orthorhombic SnInPd in Ima2
functional: PET-OMat-S (machine-learned potential)
remark: without LO-TO splitting
top zone-centre optical mode: 170 1/cm

hexagonal caesium cadmium chloride in P6_3/mmc
functional: HSE06
computed VBM–CBM gap: 5.10 eV
experiment: CsCdCl3 (hexagonal perovskite, P63/mmc): optical gap = 5.13 eV (nanostructure, diffuse reflectance UV-vis)